Ag5Pb2O6 [P-31m], Na substituting for Ag (3-fold site), 1 in 10 | PET-MAD-S 1.6 (machine-learned potential) | ΔE_sub: -2.3 eV
AlInCu [No. 216] | DFT (LDA) | computed band gap: 0.0 eV
GeSi9C4 [No. 8], neutral point defect Si_i, 42-atom supercell, referenced to the pure elements | DFT (PBEsol) | E_f: 3.2 eV
Nb5CN4 [No. 87] | DFT (r2SCAN) | DOS within ~0.4 eV of E_F: 0.377 states/eV per atom
Cd6S3Se2Te [No. 156], neutral point defect Se_S (site 2 of 3), supercell size: 36 atoms | DFT (PBE) | mean outward relaxation of the nearest neighbours around the defect: 0.088 Å | displacement d_max of the most displaced host atom: 0.090 Å
(110) FeMnV2 surface [No. 123], 4.0 Å thick film | BLYP (remark: doubtful) | computed band gap: 0.0 eV
ilmenite-type NbLiO3 | SCAN | atomic volume: 11 Å³/atom [expt.: volume = 11.26 Å³/atom (diffraction)]
MoNbSe4 [No. 164] | PBE+D3(BJ) | heat of formation: -0.8 eV atom⁻¹
(10-10) InCsI2 surface [No. 164], 13.4 Å thick film | HSE06@PBE | electron affinity χ: 2.5 eV
(100) Si5CGe4 surface [No. 44], 7.5 Å thick film | DFT (PBEsol) | work function: 4.8 eV
calcite-type AlBO3 [No. 167] | DFT (PBEsol) | a-axis lattice constant: 4.478 Å | lattice constant c: 13.72 Å [expt.: a = 4.464, c = 13.745 Å (diffraction)]
(10-10) TlKCl2 surface [No. 164], 15.0 Å thick film | HSE06@PBE | electron affinity χ: 2.2 eV
(100) FeSbAs surface [No. 31], 6.0 Å thick film | DFT (PBEsol) (remark: doubtful) | average nearest-neighbor distance: 2.312 Å | z_max − z_min of the slab's atomic positions: 4.514 Å | shortest interatomic contact: 2.223 Å
Janus SnSSe, ultrathin sheet, 2L | PBE+D3 (remark: doubtful) | electron affinity χ: 5.6 eV
Zr3CN [No. 161], point defect S_C, doped with 25% sulfur | DFT (PBE) | DOS within ~0.4 eV of E_F: 0.530 states/eV per atom
(11-20) AlCu2ScO4 surface [No. 164], 7.5 Å thick film | AM05 (remark: doubtful: it includes the strain energy of another functional's geometry) | surface energy per unit area: 1.2 J/m²
orthorhombic GeS [No. 62] | rev-vdW-DF2 | a-axis lattice constant: 10.60 Å | cell parameter along the b axis: 3.685 Å | lattice constant c: 4.283 Å [expt.: a = 10.494, b = 3.642, c = 4.305 Å (orthorhombic layered, single crystal, 300 K, single-crystal XRD, on the paper's own axes)]
Al3GaSb3Bi [No. 25], point defect Si_Al (next to 1 Bi and 3 Sb), sublattice concentration 1/12 | DFT (r2SCAN) | computed max. energy gap near E_F: 0.671 eV | computed energy of the lowest unoccupied state relative to the highest occupied state: 0.000 eV
alpha-Ge3N4, neutral point defect V_N (site 3 of 4), in the germanium-rich limit, using a cell of 28 atoms | PET-OMat-S (machine-learned potential) | E_f: 2.2 eV
(11-20) wurtzite CdS surface, 8.4 Å thick film | DFT (LDA) | IP: 6.3 eV [expt.: CdS (P63mc): ionisation energy = 7.26 eV (photoemission)]
YLaBe3As4 [No. 187] | DFT (PBEsol) (remark: doubtful: the cell and its end members may not have kept one structure) | excess enthalpy over a mechanical mixture of P-6m2 Be3La2As4 and P-6m2 Be3Y2As4: 21.99 meV per atom
HfZrTiS6 [R3], sheet, 1 layer | DFT (LDA) | IP: 6.3 eV
(110) ZnMg4O5 surface [No. 139], 4.2 Å thick film | revPBE+D3(BJ) | electron affinity χ: 1.8 eV
quartz (SiO2) [No. 154], (0001) surface plane, 10.9 Å thick film | DFT (r2SCAN) | electron affinity χ: 4.2 eV [expt.: SiO2 (amorphous): electron affinity = 0.9 eV (298 K)]